Simulation summary

- Tl2Zr3Te6 (C2/m, monoclinic): DFT (r2SCAN) ρ 6.62 g/cm3, decomposition energy (negative if stable) 15 meV/atom, cohesive energy 4.05 eV per atom, Fermi-level density of states 0.47 per eV per atom
- luberoite (Pt5Se4), (10-3) surface plane: DFT (r2SCAN) WF 5.26 eV
- Ta44CrB90 (C2/m, monoclinic): DFT (r2SCAN) atomic volume 9.1 Å³/atom
- Sc4C3 (I-43d, cubic): a search for hops corrected in HSE06 (with a learned potential, which alone relaxed some or all structures) lowest barrier to long-range interstitial Cu migration with the HSE06 hybrid functional 0.341 eV
- La3SbO7 (Cmcm, orthorhombic): r²SCANh calculated band-gap energy 4.58 eV
- SrHf15Si16 (Cm, monoclinic): DFT (r2SCAN) bulk elastic modulus 148 GPa
- Co2FeAl (Fm-3m): DFT (r2SCAN) magnetic moment 1.25 μB/atom; vs measured: saturation moment per atom 1.323 μB (L2_1 Heusler, partly disordered, SQUID magnetometry)
- SrLaGa3O7 (Cmm2), (131) surface: DFT (r2SCAN) E_surf 1.13 J m⁻²
- Pb2SbI (R-3m, rhombohedral), (10-17) surface plane: DFT (r2SCAN) E_surf 0.24 J m⁻²
- inverse spinel NiFe2O4 (Imma, orthorhombic), (211) surface plane: DFT (r2SCAN) (remark: may be polar) E_surf 1.53 J m⁻²
- Sr3Sc4O9 (R3, rhombohedral): r²SCAN+rVV10 atomic volume 13.6 Å³/atom
- KCrUO6(NO3) (P21/c): hybrid DFT (HSE06) calculated direct band gap 3.96 eV
- Cr2TiO5 (C2/c, monoclinic): hybrid DFT (HSE06) calculated direct band gap 3.30 eV, ρ 4.77 g/cm3, decomposition energy (negative if stable) 61 meV/atom
- CaGdTh(PO4)3 (P1, triclinic): DFT (r2SCAN) ΔEf -3.22 eV per atom
- Mg2Ti3O8 (P6_3mc, hexagonal): a fit to the RPA's screening (on r²SCAN's bands) range-separation parameter 1.40 Å⁻¹
- CrTa3S6 (P6_322, hexagonal): DFT (r2SCAN) atomic volume 17.6 Å³/atom